Fe6GaGe in P-6m2; optB88-vdW; net spin moment: 1.64 μB/atom
beta-NaFeO2-type zinc germanium dinitride, +2.25% uniaxial strain along [100], other dimensions held; HSE06; computed lowest direct bandgap: 3.126 eV [experimental value: unstrained ZnGeN2 (Pna21): band gap = 3.2 eV (powder, diffuse reflectance at room temperature)]
SrPtCuZn in R3m; PBEsol (remark: without LO-TO splitting); highest phonon wavenumber at q = 0 (without LO–TO splitting): 228 1/cm
bixbyite diindium trioxide; PBEsol; atomic volume: 13.1 Å3/atom [experimental value: volume = 12.94 Å³/atom (diffraction)]